DFT results

Calculations on RbLi2H3 in I4/mmm with PBEsol yield a mean electronic relative permittivity of 3.542, a long-wavelength refractive index (mean over directions) of 1.882 and a birefringence (extraordinary less ordinary index) of -0.049. With HSE06, we obtain for AuCuInGaSe4 in I-4 a formation energy of -0.51 eV/atom. With PET-OMAD-S (machine-learned potential), we obtain for ordered In0.5Al0.5Sb in Pmm2, #25 a bulk modulus of 46 GPa. With r²SCAN+SOC, we obtain for LaCa in P-3m1, #164 a formation energy of 0.03 eV/atom. With r²SCAN+D3(BJ), we obtain for Hg2PI2 in P-1 a lowest optical phonon at the zone centre (negative if imaginary) of 27.93 cm⁻¹. With SCAN+rVV10, we obtain for chalcopyrite SnBeP2 a volume of 19.7 Å³/atom. Calculations on PbSnTl2S3 in Cm, #8 with mBEEF (remark: doubtful: it includes the strain energy of another functional's geometry) yield a formation energy of -0.42 eV/atom. Calculations on MoPt2Ni in P4/mmm with r²SCAN yield a density of states within about 0.2 eV of the Fermi level of 0.750 states/eV per atom, a mean Fermi velocity of 3.406 10⁵ m/s, a spin polarisation near the Fermi level of 64.97 % and a largest spin moment on one atom of 1.480 μB. Calculations on GaInCdSe2Te2 in C2, #5 (under an applied pressure of 2 GPa) with AK13 yield a mean electronic relative permittivity of 6.637 and a long-wavelength refractive index (mean over directions) of 2.576. With PET-OMAD-S (machine-learned potential), we obtain for AlGa2Bi2Sb5 in R3m, #160 (remark: without LO-TO splitting) a highest zone-center phonon frequency of 307 cm-1. With r²SCAN, we obtain for In2PbGeI4Br2 in Cm a volume of 39.3 Å³/atom. Calculations on Bi3AsSe6 in R3m, #160 with rVV10 (remark: without LO-TO splitting) yield a highest zone-center phonon frequency of 191 cm-1. With optB88-vdW, we obtain for MgLu2O4 in Cmce a calculated band gap of 3.82 eV. With rev-vdW-DF2, we obtain for CdFrCl3 in P6_3/mmc, #194 (remark: doubtful) a hole mass (harmonic mean over directions) of 1.454 m_e. Experiment gives BaFCl (P4/nmm) a volume of 23.25 Å³/atom (diffraction). Calculations on zhangpeishanite (BaFCl) with r²SCAN+D4 yield a volume of 23.2 Å³/atom. With r²SCAN, we obtain for SnBi2CaO6 in R3, #146 (under an applied pressure of 6 GPa) a lowest optical phonon at the zone centre (negative if imaginary) of 79.74 cm⁻¹, a mean electronic relative permittivity of 5.235, a long-wavelength refractive index (mean over directions) of 2.288 and a birefringence (extraordinary less ordinary index) of -0.073.